{"formula": "Ca2Ti2As2OCl2", "sg": "No. 139", "case": "ε_biax = +1.5% in the (001) plane", "xc": "GGA-PBEsol", "lattice constant a [Å]": 4.189, "unit cell dimension c [Å]": 19.41, "density [g/cm3]": 4.024, "nearest-neighbor distance averaged over all atoms [Å]": 2.511, "shortest As–neighbor distance in the first coordination shell [Å]": 2.720, "maximum first-shell As–neighbour separation r_max [Å]": 2.720}
{"formula": "intermetallic CaPdCuGa2", "sg": "No. 119", "case": "at 2.5 GPa", "xc": "r²SCAN", "remark": "doubtful", "lattice constant a [Å]": 4.231, "unit cell dimension c [Å]": 9.988}
{"formula": "magnesium gallium telluride MgGa2Te4", "sg": "No. 111", "xc": "r²SCAN", "lattice constant a [Å]": 5.991, "unit cell dimension c [Å]": 6.332, "density [g/cm3]": 4.925, "nearest-neighbor distance averaged over all atoms [Å]": 2.674}
{"formula": "lead cadmium tin telluride PbCdSnTe3", "sg": "No. 156", "case": "ε_biax = +3.6% in the (0001) plane", "xc": "r²SCAN", "lattice constant a [Å]": 4.647, "unit cell dimension c [Å]": 10.50, "density [g/cm3]": 6.945, "nearest-neighbor distance averaged over all atoms [Å]": 3.173, "shortest Pb–neighbor distance in the first coordination shell [Å]": 3.266, "maximum first-shell Pb–neighbour separation r_max [Å]": 3.292}
{"formula": "ScMnAsO", "sg": "No. 129", "case": "90° spin spiral", "xc": "GGA-PBEsol", "lattice constant a [Å]": 3.684, "unit cell dimension c [Å]": 8.173, "density [g/cm3]": 5.713, "nearest-neighbor distance averaged over all atoms [Å]": 2.230}
{"formula": "silver platinum boride AgPtB", "sg": "No. 164", "xc": "r²SCAN", "lattice constant a [Å]": 2.971, "unit cell dimension c [Å]": 21.03, "density [g/cm3]": 12.96, "nearest-neighbor distance averaged over all atoms [Å]": 2.239, "shortest Pt–neighbor distance in the first coordination shell [Å]": 2.180, "maximum first-shell Pt–neighbour separation r_max [Å]": 2.202}
{"formula": "La2CuAu3Sn4", "sg": "P-4m2", "case": "-1.6% biaxial strain in the (110) plane", "xc": "r²SCAN", "lattice constant a [Å]": 4.598, "unit cell dimension c [Å]": 11.12, "density [g/cm3]": 9.941, "nearest-neighbor distance averaged over all atoms [Å]": 2.828, "shortest Sn–neighbor distance in the first coordination shell [Å]": 2.631, "maximum first-shell Sn–neighbour separation r_max [Å]": 2.779}
{"formula": "Li6Mn5SbO12", "sg": "No. 12", "xc": "PBE+U", "lattice constant a [Å]": 5.546, "lattice constant b [Å]": 9.078, "unit cell dimension c [Å]": 10.50, "conventional unit cell angle β [degrees]": 99.20}
{"formula": "titanium platinum sulfide Ti3PtS8", "sg": "No. 166", "case": "at 4.5 GPa", "xc": "r2SCAN+D3(BJ)", "lattice constant a [Å]": 6.669, "unit cell dimension c [Å]": 16.74, "density [g/cm3]": 4.598, "nearest-neighbor distance averaged over all atoms [Å]": 2.388, "shortest Pt–neighbor distance in the first coordination shell [Å]": 2.390, "maximum first-shell Pt–neighbour separation r_max [Å]": 2.390}
{"formula": "Cu4SnGeTe6", "sg": "No. 8", "case": "under uniaxial strain of +0.5% in the [010] direction", "xc": "r²SCAN", "lattice constant a [Å]": 7.384, "lattice constant b [Å]": 12.89, "unit cell dimension c [Å]": 7.383, "density [g/cm3]": 6.026, "nearest-neighbor distance averaged over all atoms [Å]": 2.586, "shortest Sn–neighbor distance in the first coordination shell [Å]": 2.769}
{"formula": "C28H16S2", "sg": "No. 14", "case": "at 1.5 GPa", "xc": "r2SCAN+D3(BJ)", "lattice constant a [Å]": 12.02, "lattice constant b [Å]": 4.555, "unit cell dimension c [Å]": 16.11, "density [g/cm3]": 1.655, "nearest-neighbor distance averaged over all atoms [Å]": 1.191, "shortest S–neighbor distance in the first coordination shell [Å]": 1.739, "expt.": "C28H16S2 (P21/c): a = 12.339, b = 4.748, c = 16.949 Å (single crystal, 113 K, single-crystal X-ray diffraction, on the paper's own axes)"}
{"formula": "intermetallic Mo2NbW8", "sg": "No. 12", "case": "at 6 GPa", "xc": "r²SCAN", "lattice constant a [Å]": 16.11, "lattice constant b [Å]": 3.156, "unit cell dimension c [Å]": 7.068, "density [g/cm3]": 16.81, "nearest-neighbor distance averaged over all atoms [Å]": 2.716, "Mo-site bond length averaged over the 14 nearest neighbours [Å]": 2.909}
{"formula": "Ti", "sg": "No. 166", "xc": "r²SCAN", "lattice constant a [Å]": 2.927, "unit cell dimension c [Å]": 21.07, "density [g/cm3]": 4.577, "nearest-neighbor distance averaged over all atoms [Å]": 2.875, "shortest Ti–neighbor distance in the first coordination shell [Å]": 2.875, "maximum first-shell Ti–neighbour separation r_max [Å]": 2.927, "expt.": "Ti (α, hexagonal close-packed, P63/mmc): density 4.51 g/cm³ (298 K)"}
{"formula": "hafnium zirconium titanium oxide HfZr2Ti2O10", "sg": "No. 160", "case": "at 15 GPa", "xc": "r²SCAN", "lattice constant a [Å]": 3.480, "unit cell dimension c [Å]": 41.74, "density [g/cm3]": 7.019, "nearest-neighbor distance averaged over all atoms [Å]": 2.067, "shortest Ti–neighbor distance in the first coordination shell [Å]": 1.943, "maximum first-shell Ti–neighbour separation r_max [Å]": 2.098}
{"formula": "Sc2HfNiCu2Al3", "sg": "No. 38", "case": "ε_biax = +1.2% in the (001) plane", "xc": "r²SCAN", "lattice constant a [Å]": 3.703, "lattice constant b [Å]": 11.89, "unit cell dimension c [Å]": 6.684, "density [g/cm3]": 6.040, "nearest-neighbor distance averaged over all atoms [Å]": 2.584, "shortest Ni–neighbor distance in the first coordination shell [Å]": 2.470}
{"formula": "manganese carbide Mn2C", "sg": "No. 58", "xc": "GGA-PBEsol", "lattice constant a [Å]": 4.344, "lattice constant b [Å]": 4.612, "unit cell dimension c [Å]": 2.794, "density [g/cm3]": 7.232, "nearest-neighbor distance averaged over all atoms [Å]": 1.913, "shortest C–neighbor distance in the first coordination shell [Å]": 1.913}
{"formula": "C22H24S2", "sg": "No. 2", "xc": "HSE06+D3", "lattice constant a [Å]": 4.529, "lattice constant b [Å]": 7.633, "unit cell dimension c [Å]": 13.24, "density [g/cm3]": 1.302, "nearest-neighbor distance averaged over all atoms [Å]": 1.166, "shortest S–neighbor distance in the first coordination shell [Å]": 1.720}
{"formula": "C4H3F2N", "sg": "No. 61", "case": "at 2 GPa", "xc": "r2SCAN+D3(BJ)", "lattice constant a [Å]": 5.345, "lattice constant b [Å]": 10.71, "density [g/cm3]": 1.910, "nearest-neighbor distance averaged over all atoms [Å]": 1.168, "expt.": "C4H3F2N (Pbca): a = 5.551, b = 11.017, c = 13.597 Å (120 K, diffraction, on the paper's own axes)"}
{"formula": "AgAuZnSiS4", "sg": "No. 82", "xc": "HSE", "lattice constant a [Å]": 5.299, "unit cell dimension c [Å]": 11.84, "density [g/cm3]": 5.258, "nearest-neighbor distance averaged over all atoms [Å]": 2.268, "shortest S–neighbor distance in the first coordination shell [Å]": 2.140, "maximum first-shell S–neighbour separation r_max [Å]": 2.551}
{"formula": "vanadium chloride VCl3", "sg": "No. 12", "xc": "r2SCAN+D3(BJ)", "lattice constant a [Å]": 6.006, "lattice constant b [Å]": 10.39, "unit cell dimension c [Å]": 6.120, "density [g/cm3]": 2.890, "nearest-neighbor distance averaged over all atoms [Å]": 2.378, "conventional unit cell angle β [degrees]": 108.8, "expt.": "VCl3 (R-3): density 2.82 g/cm³ (293 K, pyknometry)"}
{"formula": "palladium selenide PdSe2", "sg": "No. 205", "case": "at 4 GPa", "xc": "r²SCAN", "lattice constant a [Å]": 6.156, "density [g/cm3]": 7.527, "nearest-neighbor distance averaged over all atoms [Å]": 2.450, "shortest Se–neighbor distance in the first coordination shell [Å]": 2.385, "maximum first-shell Se–neighbour separation r_max [Å]": 2.580, "volumetric strain [%]": -3.854, "expt.": "PdSe2 (distorted pyrite-type orthorhombic, Pbca) at ambient pressure: density 6.77 g/cm³"}
{"formula": "cubic antiperovskite Ca3GeO", "sg": "Pm-3m", "xc": "HSE", "lattice constant a [Å]": 4.723, "density [g/cm3]": 3.292, "nearest-neighbor distance averaged over all atoms [Å]": 2.557, "shortest O–neighbor distance in the first coordination shell [Å]": 2.361, "maximum first-shell O–neighbour separation r_max [Å]": 2.361, "expt.": "a = 4.728 Å (diffraction)"}
{"formula": "C2N4O4S3", "sg": "No. 15", "xc": "r2SCAN+D3(BJ)", "lattice constant a [Å]": 13.78, "lattice constant b [Å]": 8.435, "unit cell dimension c [Å]": 8.393, "density [g/cm3]": 2.058, "nearest-neighbor distance averaged over all atoms [Å]": 1.378, "conventional unit cell angle β [degrees]": 127.4, "expt.": "b = 8.436 Å (single crystal, 293 K, single-crystal X-ray diffraction, on the paper's own axes)"}
{"formula": "intermetallic Au3In2", "sg": "No. 164", "xc": "r²SCAN", "lattice constant a [Å]": 4.625, "unit cell dimension c [Å]": 5.743, "density [g/cm3]": 12.81, "nearest-neighbor distance averaged over all atoms [Å]": 2.796, "minimum pair distance r_min around Au sites [Å]": 2.772, "expt.": "a = 4.537, c = 5.659 Å (X-ray diffraction)"}